HSE predicts that Tb3Ga5O12 (space group Ia-3d) has a V/N of 11.8 Å³ per atom. GFN1-xTB (tight binding) predicts that monoclinic InGa5P2As4 (space group Pm) (+2.4% biaxial strain in the (001) plane) has a V/N of 24.4 Å³ per atom. PET-MAD-S 1.6 (machine-learned potential) predicts that hexagonal Hf3Zr3RhSb2 (space group P-62m) has a V/N of 21.4 Å³ per atom. GGA-PBEsol gives hexagonal NbAl2 (space group P6422) a V/N of 16.6 Å³ per atom. r²SCAN gives Pd5CuSn4 (space group P4/mmm) a V/N of 17.4 Å³ per atom. GGA-PBEsol predicts that triclinic BaGa (space group P-1) has a V/N of 31.6 Å³ per atom. AM05 gives orthorhombic RbTl3I4 (space group Cmmm) a V/N of 45.1 Å³ per atom. GGA-PBEsol gives orthorhombic Ag2Al (space group Pmmn) (-1% biaxial strain in the (001) plane) a V/N of 16.1 Å³ per atom. rVV10 gives triclinic C3H3N3S3 (space group P-1) (at 1 GPa) a V/N of 12.7 Å³ per atom. As measured, C3H3N3S3 (P-1) at ambient pressure has a volume of 13.54 Å³/atom (173 K, diffraction). r²SCAN predicts that rhombohedral Ga5N2Sb3 (space group R3m) has a V/N of 21.5 Å³ per atom. r²SCAN+rVV10 predicts that Sc7Ni2Te2 (space group Imm2) (-3% uniaxial strain along [100]) has a V/N of 21.0 Å³ per atom. HSE predicts that B11 TiAg (space group P4/nmm) (-1.6% uniaxial strain along [110]) has a V/N of 17.2 Å³ per atom. In the lab, unstrained TiAg (P4/mmm) shows a volume of 17.17 Å³/atom (diffraction). DFT-LDA predicts that monoclinic AgGa2S3Cl (space group Cm) has a V/N of 21.5 Å³ per atom. rMS-RPBEl gives tetragonal TiRu2Ni (space group P4/mmm) a V/N of 13.2 Å³ per atom. SOGGA11 predicts that trigonal SnGe2SSe2 (space group P3m1) has a V/N of 21.5 Å³ per atom. GGA-PBEsol predicts that orthorhombic Zn2Pb3S3Se2 (space group Imm2) has a V/N of 22.9 Å³ per atom. BEEF-vdW gives hexagonal CSe2 (space group P63/mmc) a V/N of 17.3 Å³ per atom. r²SCAN-L gives cubic K2HfRuO6 (space group Fm-3m) a V/N of 12.7 Å³ per atom. r²SCAN predicts that tetragonal Pb2Ca2Sb2Se (space group I4/mmm) has a V/N of 34.1 Å³ per atom. GAM gives tetragonal VTaSi (space group I4/mmm) a V/N of 15.0 Å³ per atom. r²SCAN predicts that rhombohedral BaCaSeTe (space group R3m) has a V/N of 34.5 Å³ per atom. GGA-PBEsol gives tetragonal Zr8CuNiGa2 (space group P422) a V/N of 18.9 Å³ per atom. MACE-MPA-0 (machine-learned potential) predicts that tetragonal YInCu2O2Se2 (space group P4mm) has a V/N of 16.9 Å³ per atom. r²SCAN+SOC predicts that tetragonal Ti2VW3 (space group P4/mmm) has a V/N of 15.4 Å³ per atom. GGA-PBEsol gives triclinic Sr3LaTa2Fe2O12 (space group P1) (spins alternating (001) planes) a V/N of 12.5 Å³ per atom. GGA-PBEsol predicts that orthorhombic CoAgInBi (space group Pmn21) (-2.25% uniaxial strain along [100]) has a V/N of 19.8 Å³ per atom. r²SCAN gives Ni4In3Sn2Sb (space group P3m1) a V/N of 18.6 Å³ per atom. rev-vdW-DF2 predicts that trigonal PtTiNb2S8 (space group P3m1) (at 4.5 GPa) has a V/N of 17.5 Å³ per atom. SevenNet-l3i5 (machine-learned potential) gives AgIn5 (space group I4/mcm) (at 2 GPa) a V/N of 24.9 Å³ per atom. GAM predicts that monoclinic SnGe4Se5 (space group C2/m) (-0.5% uniaxial strain along [100]) has a V/N of 26.4 Å³ per atom. HSE predicts that tetragonal Ba2SeH2 (space group I4/mmm) (-0.8% uniaxial strain along [100]) has a V/N of 24.1 Å³ per atom. PET-MAD-S 1.6 (machine-learned potential) gives monoclinic Zn6STeSe4 (space group C2/m) a V/N of 19.2 Å³ per atom.